{"formula": "In2PAs", "sg": "P-4m2, no. 115", "case": "strained +4.5% in shear between [001] and [100]", "xc": "GGA-PBE", "remark": "without LO-TO splitting", "highest zone-center phonon [cm⁻¹]": 287}
{"formula": "MgZnO2", "sg": "R-3m, no. 166", "xc": "MACE-MPA-0 (machine-learned potential)", "remark": "without LO-TO splitting", "highest zone-center phonon [cm⁻¹]": 543}
{"formula": "NiFe", "sg": "P-6m2, no. 187", "xc": "GGA-PBEsol", "remark": "doubtful", "density of states within about 0.2 eV of the Fermi level [states/eV per atom]": 0.857}
{"formula": "Bi2Te2S", "sg": "R-3m, no. 166", "case": "+3.6% biaxial strain parallel to (0001), zero out-of-plane strain", "xc": "PBEsol+D3(BJ)", "remark": "without LO-TO splitting", "highest zone-center phonon [cm⁻¹]": 185}
{"formula": "bct Sn", "sg": "I4/mmm, no. 139", "xc": "GGA-PBE", "volume [Å³ per atom]": 27.9, "lab value": "volume 29.51 Å³/atom (diffraction)"}
{"formula": "zincblende CdSe", "case": "uniaxially strained by -1% along [110]", "xc": "rVV10", "theoretical band gap [eV]": 0.17, "lab value": "unstrained CdSe (sphalerite, F-43m): band gap 1.7 eV (300 K, direct)"}
{"formula": "InGaN2", "sg": "I-42d, no. 122", "xc": "GGA-PBE", "density [g/cm³]": 6.417, "mean distance to the nearest neighbour [Å]": 2.030, "lattice constant a [Å]": 4.818, "lattice constant c [Å]": 9.477, "shortest distance from Ga to another atom [Å]": 1.980}
{"formula": "ZrNbO4", "sg": "P2_12_12, no. 18", "xc": "GGA-PBE", "remark": "doubtful: a missing or small moment may come from starting with too little spin, or none", "density of states within about 0.4 eV of the Fermi level [states/eV per atom]": 0.478}